RaAlInTe4 (radium aluminum indium telluride) [I222], uniaxial [100] strain of +2.4% by r2SCAN meta-GGA (remark: without LO-TO splitting) → highest optical phonon frequency at Γ 306 cm⁻¹
palladium dioxide [P63mc], +1% isotropic strain within the (0001) plane by r²SCAN+rVV10 → theoretical smallest valence-to-conduction band gap at the same k-point 1.670 eV
intermetallic RhCu2In [P4/mmm] by DFT (PBEsol) → softest optical mode frequency at q = 0 (negative if unstable) 125.9 cm⁻¹, ρab (phonon-limited, 300 K) 7.483 μΩ-cm, phonon-limited electrical resistivity ρc at 300 K 14.76 μΩ-cm, electron-phonon mass enhancement parameter λ 0.173, electron mean free path at 300 K 19.19 nm
intermetallic Cd2Y [Fd-3m] by r2SCAN meta-GGA → volume 23.9 A^3/atom; vs experimental value: Cd2Y (P-3m1): volume 24.09 Å³/atom (diffraction)
intermetallic HfTaW2Mo4 [P4/mmm] by optPBE-vdW (remark: doubtful: it includes the strain energy of another functional's geometry) → enthalpy of formation -0.10 eV atom⁻¹
CePdSb (cerium palladium antimonide) [P63/mmc] by DFT-LDA → magnetic moment per atom 0.33 μB per atom; vs experimental value: CePdSb (phase not stated): saturation moment per atom 0.4 μB
KLaSn2O6 (potassium lanthanum tin oxide) [Imm2] by r2SCAN meta-GGA → orientationally averaged effective hole mass (harmonic average) 1.670 m_0
intermetallic W3Fe5 [P4/mmm], at 4.5 GPa by LDA (VWN) → magnetic moment per atom 1.11 μB per atom
B7NSb6 [R3] by r2SCAN meta-GGA → theoretical smallest valence-to-conduction band gap at the same k-point 1.897 eV
wurtzite cadmium selenide, under biaxial strain of +1.6% in the (11-20) plane, other dimensions fixed by Stillinger-Weber (force field) → strain energy Es 5.554 meV per atom, half-trace of the in-plane stress tensor (compression negative) 1.968 GPa
AlBN2 [Pm], +1.5% isotropic strain within the (100) plane by HSE06 hybrid DFT → theoretical smallest valence-to-conduction band gap at the same k-point 4.521 eV
AgTlSe2 (silver thallium selenide) [R-3m], under biaxial strain of +2.4% in the (11-20) plane, other dimensions fixed by WC → theoretical Eg 0.00 eV; vs experimental value: unstrained AgTlSe2 (phase not stated): band gap 0.7 eV